First-principles data

crystal	symmetry	case	theory	remark	result	expt.
AuAlO2	R-3m	at 1.5 GPa	SevenNet-l3i5 (machine-learned potential)	-	volume 11.1 Å³/atom	-
rock-salt VN	Fm-3m	-	PBE	-	volume 8.7 Å³/atom	volume = 8.77 Å³/atom (diffraction)
Al2O3	Pna21	+2.4% biaxial strain in the (010) plane	PBE	-	electron effective mass m* 0.35 mₑ	-
tetragonal Ba$_2$MnSn$_2$O$_7$	P$\bar{4}$2$_1$m, No. 113	-	r2SCAN	-	maximum local spin moment 4.460 μB	-
germanium(II) telluride (GeTe)	-	2D sheet	r2SCAN	doubtful	electron effective mass m* 0.14 mₑ	-
monoclinic ordered Ga$_{0.625}$Al$_{0.375}$N	Cm, No. 8	ε_[001] = -1%, uniaxial	PBEsol	-	volume 11.0 Å³/atom	-
B20 ruthenium monosilicide	-	(001) biaxial strain, ε$_∥$ = +3.6%, ε$_⊥$ = 0	LDA	-	strain-induced change in total energy 47.50 meV/atom; average of the two in-plane principal stresses (tension taken as positive) 15.06 GPa	-
In4Ga2P5As	Pm	-	PBE	-	heat of formation -0.27 eV per atom	-